We ran GGA-PBEsol on gold diantimonide (AuSb2) in Fm-3m, No. 225 and found that its volume is 26 Å³/atom. Measurements on it find a volume of 24.57 Å³/atom (diffraction).